C8H20I4N2O2Pb (C2/c): calculated and measured properties

Volume. Calculations give 12.58 Å³/atom with r2SCAN+rVV10. In the lab it is 12.74 Å³/atom (100 K, diffraction).